DFT results

AuSb₂U (P4/nmm) was studied in LDA (remark: not the ground state), where its magnetic moment equals 0.5 μ_B/atom. As measured, AuSb2U (P4/nmm) has a saturation moment per atom of 0.2 μB (1.9 K, spontaneous magnetization).
Within r2SCAN, BiLiMn (P4/nmm) (on the lattice of LiMnSb) is found to have a magnetic moment of 1.6 μ_B/atom.
Within r2SCAN, FeMnSe₃ (P2₁/m) is found to have a magnetic moment of 1.0 μ_B/atom.
Within r2SCAN, TlCuF3 (Pm-3m) is found to have a magnetic moment of 0.2 μ_B/atom.
As₂CsO₇V (C2) (+4.5% biaxial strain in the (010) plane) was studied in LAK, where its magnetic moment equals 0.2 μ_B/atom.
Co₂FeRuY₄ (Pm) (+1.5% biaxial strain in the (010) plane) was studied in HSE06 (remark: doubtful: the cell isn't fully relaxed), where its magnetic moment equals 0.6 μ_B/atom.
wolframite-type MnMoO₄ (-2.25% biaxial strain in the (001) plane) was studied in PBEsol, where its magnetic moment equals 0.8 μ_B/atom.
Within vdW-DF2, Br₆CdCrTl (P312) is found to have a magnetic moment of 0.3 μ_B/atom.